First-principles data

We ran r2SCAN on Cd5(BO3)3F (space group Cm) and found that its volume is 12.0 Å^3/atom. Experiment gives it a volume of 12.13 Å³/atom (293 K, diffraction).

We ran r2SCAN on sodium tantalate (space group R3m) and found that its volume is 12.3 Å^3/atom. Measurements on NaTaO3 (Pnma) find a volume of 12.54 Å³/atom (diffraction).

We ran r2SCAN on Sc2CO (space group R-3m) and found that its volume is 12.0 Å^3/atom.

When Li2TaNbO6 (space group R3) is calculated with r2SCAN, the volume is 11.2 Å^3/atom.

When CaY5As4 (space group P-3m1) is calculated with r2SCAN, the volume is 28.3 Å^3/atom.

We ran optB86b-vdW on NbBO4 (space group I41/amd) and found that its volume is 8.9 Å^3/atom. In the lab, it shows a volume of 8.81 Å³/atom (diffraction).

When MgPd2Sn (space group Fm-3m) is calculated with PBEsol, the volume is 16.4 Å^3/atom.

We ran r2SCAN on L21 DyAg2In and found that its volume is 20.8 Å^3/atom. As measured, it has a volume of 20.62 Å³/atom (diffraction).

We ran r2SCAN+rVV10 on NaSrNi2N2 (space group Pmmm) and found that its volume is 15.7 Å^3/atom.

When SrTaN2 (space group P4/nmm) is calculated with r2SCAN, the volume is 15.8 Å^3/atom.

When Ca2BrF2 (space group I4/mmm) is calculated with optB86b-vdW, the volume is 20.9 Å^3/atom.

When CsLu(CO3)2 (space group R-3m) is calculated with HSE06, the volume is 15.9 Å^3/atom.

We ran PBE on BaMg2Pt2 (space group I4/mmm) and found that its volume is 23.2 Å^3/atom.

We ran r2SCAN+rVV10 on TiO (space group P-62m) and found that its volume is 10.2 Å^3/atom. Measurements on TiO (Fm-3m) find a volume of 9.89 Å³/atom (diffraction).

We ran rev-vdW-DF2 on CdSb2Br2 (space group P-3m1) and found that its volume is 32.2 Å^3/atom.

We ran r2SCAN+rVV10 on NdPt3Be2 (space group P6/mmm) and found that its volume is 15.2 Å^3/atom.

When Li2CaSi (space group Fm-3m) is calculated with PBEsol, the volume is 17.2 Å^3/atom.

When Cu4ZrTe4 (space group P-43m) is calculated with r2SCAN+rVV10, the volume is 24.5 Å^3/atom.

We ran r2SCAN+rVV10 on zirconium silicon telluride (space group P4/nmm) and found that its volume is 22.4 Å^3/atom. When it is measured, the volume is 21.58 Å³/atom (diffraction).

When YBe4Al4P8 (space group P-3m1) is calculated with r2SCAN, the volume is 18.0 Å^3/atom.

When hafnium silicon selenide (space group P4/nmm) is calculated with rev-vdW-DF2, the volume is 18.0 Å^3/atom. Experimentally, it has a volume of 18.27 Å³/atom (diffraction).

We ran r2SCAN on NiCu5Al6 (space group P-3m1) and found that its volume is 12.7 Å^3/atom.

When Zn3AlAsTe3 (space group R3m) is calculated with r2SCAN+rVV10, the volume is 26.8 Å^3/atom.

When LuMgIn2 (space group P4/mmm) is calculated with PBEsol, the volume is 22.4 Å^3/atom.

When NaPbLaI3Br3 (space group P3) is calculated with PBE, the volume is 40.8 Å^3/atom.

We ran PBEsol on LiBi6Te2 (space group P-3m1) and found that its volume is 30.8 Å^3/atom.

We ran r2SCAN+rVV10 on Ag3NbSe4 (space group I-43m) and found that its volume is 21.4 Å^3/atom.

When CsRb2Ag3As2 (space group R-3m) is calculated with r2SCAN+rVV10, the volume is 29.8 Å^3/atom.

We ran r2SCAN on Rb3ZrF7 (space group P4/mbm) and found that its volume is 18.9 Å^3/atom.

We ran r2SCAN+rVV10 on Na2AuSb (space group P63/mmc) and found that its volume is 24.3 Å^3/atom. When Na2AuSb (Cmcm) is measured, the volume is 25.62 Å³/atom (diffraction).

We ran r2SCAN on boron thiophosphate (space group I222) and found that its volume is 23.8 Å^3/atom. Experiment gives it a volume of 22.15 Å³/atom (diffraction).

When boron nitride (space group Imm2) is calculated with r2SCAN+D4, the volume is 10.5 Å^3/atom. In the lab, BN (F-43m) shows a volume of 5.91 Å³/atom (diffraction).